Task: estimate the HSE06+D3(BJ) result for hexagonal Na2MgPb (P63/mmc, #194).
Answer: theoretical VBM–CBM gap 0.00 eV
Experiment gives it a band gap of 0 eV (metallic, no gap).

Task: estimate the HSE06@PBE result for a sheet of As2S3 (P-1) (1 layer).
Answer: theoretical VBM–CBM gap 3.14 eV
When bulk As2S3 (amorphous) is measured, the optical gap is 2.4 eV (298 K, Tauc gap, approximate, optical absorption).

Task: estimate the PBEsol result for a (100)-oriented surface of MnP-type platinum monogermanide (8.7-Å-thick slab).
Answer: theoretical VBM–CBM gap 0.00 eV
In experiments on bulk PtGe (B31, Pnma), the band gap is 0 eV (a metal, no gap).

Q: What does PBEsol give for orthorhombic Cs2HgTe2 (Pbam, #55)?
A: The theoretical VBM–CBM gap is 1.79 eV.

Q: What does LDA give for a sheet of Hf2ZrS6 (C2/m) (2 layers)?
A: The theoretical VBM–CBM gap is 0.86 eV.

Task: estimate the r2SCAN result for orthorhombic HfSnO4 (Pmma, #51).
Answer: theoretical VBM–CBM gap 3.55 eV

Task: estimate the optB88-vdW result for a (010) slab of PdNiSi2 (ca. 12 Å thick, in the ordered crystal's own setting).
Answer: theoretical VBM–CBM gap 0.00 eV

Task: estimate the LDA result for the (110) surface of B2 ScRh (Pm-3m) (11.3 Å film).
Answer: theoretical VBM–CBM gap 0.00 eV
In experiments on bulk ScRh (CsCl type, Pm-3m), the band gap is 0 eV (a metal, no gap).

Task: estimate the HSE06@PBE result for a (0001)-oriented surface of rh-indium sesquioxide (4.9-Å-thick slab).
Answer: theoretical VBM–CBM gap 2.60 eV
In experiments on bulk In2O3 (corundum type, R-3c), the band gap is 3.0 eV (approximate).

Task: estimate the vdW-DF2 result for monoclinic SnBiSbTe4 (C2/m, #12).
Answer: theoretical VBM–CBM gap 0.27 eV

Task: estimate the PBE0@PBE result for tetragonal Zn6Te5Se (P-4m2, #115).
Answer: theoretical VBM–CBM gap 2.78 eV

Task: estimate the PBEsol result for SiGe5C6 (P31m).
Answer: theoretical VBM–CBM gap 0.58 eV